WC predicts that Ge [P43212] (+1.5% biaxial strain in the (001) plane) has a theoretical band gap E$_{g}$ of 0.3 eV. DFT-LDA predicts that Cd$_{2}$PbTe$_{3}$ [No. 31] (remark: doubtful: it includes the strain energy of another functional's geometry) has an E$_{f}$ of -0.2 eV atom⁻¹. MACE-MPA-0+D3(BJ) (machine-learned potential) gives CdO$_{4}$Sc$_{2}$ [No. 227] an average volume per atom of 13 Å^3/atom. HSE06 hybrid DFT gives TaRhPtCu [F-43m] a theoretical band gap E$_{g}$ of 0.0 eV. GGA-PBEsol predicts that ordered Sc$_{0.4}$In$_{0.2}$Al$_{0.4}$N [No. 166] (remark: without LO-TO splitting) has a top zone-centre optical mode of 711 cm⁻¹. GGA-PBEsol predicts that Ba2SrSeO6 [Fm-3m] (remark: without LO-TO splitting) has a top zone-centre optical mode of 721 cm⁻¹. TM predicts that LaNbO$_{8}$Si$_{2}$ [No. 119] has an average volume per atom of 12 Å^3/atom. DFT-LDA gives CuNaSe [No. 63] a theoretical smallest direct gap of 1.797 eV. GGA-PBEsol gives F$_{3}$MoNa$_{3}$O$_{3}$ [No. 146] an average volume per atom of 13 Å^3/atom. When it is measured, the volume is 13.31 Å³/atom (diffraction). MACE-MPA-0 (machine-learned potential) predicts that Pb4Hg2SnTe7 [R3m] has an average volume per atom of 33 Å^3/atom. GGA-PBEsol gives HfIrSi2 [Pmn21] a Debye temperature Θ$_{D}$ from the average sound velocity of 296.0 K. GGA-PBEsol predicts that ordered Mg$_{1.5}$Zn$_{0.5}$In [No. 123] has an average volume per atom of 21 Å^3/atom. PET-OMat-S (machine-learned potential) gives AlInO$_{6}$SnSr [No. 146] (-1% equibiaxial strain in (11$\bar{2}$0)) an average volume per atom of 15 Å^3/atom. TM gives ordered Cd$_{0.5}$Mg$_{0.5}$S$_{0.5}$Te$_{0.5}$ [No. 25] (-1.5% equibiaxial strain in (100)) a ΔE vs. the undeformed cell of 2.770 meV/atom and a mean biaxial stress (tension positive) of -0.982 GPa. GGA-PBEsol gives AlSb3S2Se4 [Cm] an average volume per atom of 35 Å^3/atom. HISS+SOC predicts that ordered K$_{0.5}$Na$_{0.5}$TlBr$_{2}$ [No. 10] has a theoretical smallest direct gap of 3.954 eV. DFT-LDA predicts that ordered YSc$_{0.5}$In$_{0.5}$N$_{2}$ [No. 123] has an average volume per atom of 13 Å^3/atom. GGA-PBEsol gives ordered Hg$_{0.25}$Cd$_{0.75}$S$_{0.75}$Se$_{0.25}$ [No. 160] an average volume per atom of 26 Å^3/atom. GGA-PBEsol gives Co$_{3}$Fe$_{2}$Ge [No. 164] (-1% uniaxial strain parallel to [0001]) (remark: without LO-TO splitting) a top zone-centre optical mode of 277 cm⁻¹. TM predicts that ordered ZrNbSi$_{0.25}$Ge$_{0.75}$ [No. 107] (remark: doubtful: it includes the strain energy of another functional's geometry) has an E$_{f}$ of -0.8 eV atom⁻¹. MACE-MPA-0 (machine-learned potential) predicts that As$_{2}$In$_{5}$NP$_{2}$ [No. 160] (-1.6% equibiaxial strain in (0001)) has a lowest zone-center optical phonon frequency (negative if imaginary) of 32.91 cm⁻¹. HSE06 hybrid DFT gives Li$_{2}$NaNb$_{3}$O$_{6}$ [No. 8] (remark: doubtful: it includes the strain energy of another functional's geometry) a ΔH$_{mix}$ relative to LiNbO$_{2}$ (R3m) and NaNbO$_{2}$ (R3m) of 23.47 meV/atom. HSE06 hybrid DFT predicts that Co$_{3}$Cr$_{2}$MoTa$_{6}$ [No. 71] has a density of states within about 0.4 eV of the Fermi energy of 0.431 states/eV per atom, a DOS spin polarization near E$_{F}$ of 45.69 % and a maximum spin magnetic moment on a single atom of 1.774 μB. r2SCAN meta-GGA predicts that As$_{2}$Ba [No. 15] has an average distance from the As site to the atoms in its nearest-neighbour shell of 2.514 Å. DFT-LDA gives Li$_{3}$O$_{4}$P [No. 215] an average volume per atom of 14 Å^3/atom. Measurements on Li3O4P (Pnma) find a volume of 9.83 Å³/atom (diffraction). WC gives K6Au2Se3S [R3] an average electron effective mass of 0.41 m₀. r2SCAN+D3(BJ) predicts that ordered TiS$_{0.5}$Se$_{0.5}$Te [No. 156] (remark: without LO-TO splitting) has a top zone-centre optical mode of 334 cm⁻¹. r2SCAN+rVV10 gives Br$_{4}$OTlW [No. 12] (+0.8% equibiaxial strain in (100)) a longest Tl bond length in the first coordination shell of 3.399 Å and a relative change in the (100) interplanar spacing of -0.621 %. mBEEF predicts that CdPb$_{2}$S$_{2}$Se [No. 8] (remark: doubtful) has an average electron effective mass of 0.30 m₀. r2SCAN meta-GGA gives ordered Sr$_{1.5}$Ca$_{0.5}$Pt$_{3}$Cu [No. 160] an average volume per atom of 19 Å^3/atom. r2SCAN meta-GGA predicts that B$_{3}$Ca$_{4}$LiN$_{6}$ [No. 229] (lattice fixed to that of LiSr$_{4}$B$_{3}$N$_{6}$) has a nearest-neighbor distance averaged over all atoms of 1.803 Å and a mean Ca-site bond distance (CN = 6) of 2.682 Å. GGA-PBEsol gives OSe$_{3}$Sr$_{4}$ [No. 123] a hole eff. mass (directional harmonic avg.) of 0.458 m₀, a Voigt–Reuss–Hill shear modulus of 31.17 GPa, a Young's modulus (Voigt–Reuss–Hill average) of 76.82 GPa, an elastic stiffness constant C$_{11}$ of 85.66 GPa and an elastic stiffness constant C$_{12}$ of 36.98 GPa.